Calculated properties

Formula	Space group	Case	Theory	Remark	Result	observed
AlCu2Rh	F-43m, #216	-	HSE06 hybrid DFT	without LO-TO splitting	top zone-centre optical mode 293 cm⁻¹	-
Cd5MgTe6	Pm, #6	-	PBEsol+D3(BJ)	-	theoretical electronic band gap 1.1 eV	-
Al3As2InN2	Cm, #8	-	MACE-MPA-0 (machine-learned potential)	-	elastic-constant Debye temperature TD 342.9 K	-
Al4C2SSe	I-4, #82	strained +1.8% in shear between [100] and [001]	r2SCAN meta-GGA	-	mean NN distance 2.076 Å; shortest Se–neighbor distance in the first coordination shell 2.457 Å; distance from selenium to the furthest atom in its first coordination sphere 2.478 Å	-
Al3AsInP2Sb	P1, #1	-	DFT (PBEsol)	doubtful	me* 0.22 m₀	-
GeSi9Sn2	P3m1, #156	-	HSE06 hybrid DFT	-	E_form 0.1 eV/atom	-
A15 V3Ga	Pm-3n	-	GAM	-	density of electronic states g(E) within roughly 0.2 eV on either side of the Fermi level 1.911 states/eV per atom	-
Eu2Pd3	Immm, #71	-	DFT (PBEsol)	-	density of electronic states g(E) within roughly 0.2 eV on either side of the Fermi level 4.016 states/eV per atom; spin polarization around the Fermi energy 93.22 %; polycrystalline shear modulus in the Voigt-Reuss-Hill approximation 27.31 GPa; Hill Young's modulus EH 74.05 GPa; maximum local spin moment 6.717 Bohr magnetons; Hill-averaged Poisson ratio 0.356	-
Zr3PtRh2Zn3	P-62m	-	DFT (PBEsol)	-	lowest q = 0 optical phonon frequency ν_opt (minus sign if imaginary) 92.39 cm⁻¹; phonon-limited in-plane resistivity ρab at 300 K 110.5 μΩ·cm; c-axis electron-phonon resistivity at 300 K 46.69 μΩ·cm; electron-phonon mass enhancement parameter λ 0.791; conduction-electron mean free path at 300 K 2.379 nm	-
CdNaPSe4	I-4, #82	-	DFT (PBEsol)	-	lowest q = 0 optical phonon frequency ν_opt (minus sign if imaginary) 15.74 cm⁻¹; direction-averaged optical dielectric constant 5.283; mean long-wavelength refractive index 2.299; extraordinary minus ordinary refractive index -0.016	-
trigonal elemental selenium	P3_121, #152	+0.75% [1-100] uniaxial strain	rVV10	doubtful: it relaxed to a cell whose proportions differ from the given one's by over 8%; without LO-TO splitting	top zone-centre optical mode 194 cm⁻¹	unstrained Se (trigonal, P3121): highest zone-centre phonon 29.5 meV (A1 mode, Raman)
Ba3Li4P4Sr	C2/m, #12	-	DFT (PBEsol)	-	mean nearest-neighbour (NN) distance of barium for a coordination number of 12 3.334 Å; mean nearest-neighbour (NN) distance of strontium for a coordination number of 12 3.253 Å	-
InNbS4	P2/c	-	DFT-LDA	-	volume 20 Å3/atom	-
AgAuBr3Cl	Cc, #9	-	r²SCAN+D3(BJ)	-	E_form -0.5 eV/atom	-
Sr3Mg2Cu2As4	P-3m1	-	LDA+SOC	-	volume 22 Å3/atom	-
ThCdNAs	R-3m	-	DFT (PBEsol)	-	E_form -1.1 eV/atom	-
AlGaSc	P4/nmm, #129	-	vdW-DF-cx	-	volume 18 Å3/atom	-
Bi3S3SbTe3	Pm, #6	-0.8% [010] uniaxial strain	SevenNet-0+D3(BJ) (machine-learned potential)	without LO-TO splitting	top zone-centre optical mode 212 cm⁻¹	-
As4La3Y	Cmmm, #65	-	DFT (PBEsol)	-	density of electronic states g(E) within roughly 0.2 eV on either side of the Fermi level 0.110 states/eV per atom; polycrystalline shear modulus in the Voigt-Reuss-Hill approximation 44.12 GPa; Hill Young's modulus EH 110.3 GPa; Hill-averaged Poisson ratio 0.250; polycrystalline longitudinal elastic wave velocity vl 4.649 km/s; polycrystalline shear wave velocity 2.685 km/s	-
AlN6Sc5	Cmmm, #65	-	r²SCAN+D3(BJ)-ATM	-	reciprocal of the direction-averaged inverse hole effective mass 0.347 m₀	-
indium digermanate	C2/m, #12	under 12 GPa	DFT-LDA	-	volume 12 Å3/atom	In2Ge2O7 (C2/m) at ambient pressure: volume 12.54 Å³/atom (diffraction)
CdHg2MgTe4	I-4	-	r²SCAN+D3(BJ)-ATM	-	volume 34 Å3/atom	-
AgV	P4/nmm, #129	-	DFT (PBEsol)	-	E_form 0.2 eV/atom	-
PtNi5	P-6m2	-0.75% biaxial strain in the (0001) plane	MS-B86bl	-	density of electronic states g(E) within roughly 0.2 eV on either side of the Fermi level 1.105 states/eV per atom; spin polarization around the Fermi energy -69.11 %; maximum local spin moment 0.861 Bohr magnetons; elastic strain energy -0.842 meV per atom; average in-plane normal stress (+ tensile, − compressive) -1.832 GPa	-
CdF6Si	R-3, #148	-1% isotropic strain within the (10-10) plane	SevenNet-0 (machine-learned potential)	-	elastic strain energy 0.570 meV per atom; average in-plane normal stress (+ tensile, − compressive) -0.667 GPa	-
MoTe4W	Pmm2, #25	-	r²SCAN+rVV10	-	volume 28 Å3/atom	-
molybdenum(VI) sulfide	Imma, #74	-2% isotropic strain within the (001) plane	r²SCAN-L	-	density of electronic states g(E) within roughly 0.2 eV on either side of the Fermi level 0.745 states/eV per atom	-
La3Al2	Immm	-	DFT (PBEsol)	-	theoretical electronic band gap 0.0 eV	-
O4PbZr	I-4m2, #119	-	DFT-LDA	-	reciprocal of the direction-averaged inverse hole effective mass 3.494 m₀	-
BCTaV	P-6m2, #187	at the lattice parameters of VTaCN	BLYP	-	density of electronic states g(E) within roughly 0.2 eV on either side of the Fermi level 0.335 states/eV per atom; ⟨vF⟩ 4.363 10⁵ m/s	-
Hf4CF3	Pm-3m	on the lattice of Hf4CN3	DFT (PBEsol)	-	density of electronic states g(E) within roughly 0.2 eV on either side of the Fermi level 0.429 states/eV per atom	-
AlInMgS4	P222, #16	-	DFT (PBEsol)	-	direction-averaged optical dielectric constant 5.197; mean long-wavelength refractive index 2.280	-